Computed values

AgPO3 (space group P4122) by GGA-PBE => cell volume per atom 26 Å^3/atom; vs lab value: AgPO3 (P21/c): volume = 13.24 Å³/atom (293 K, diffraction)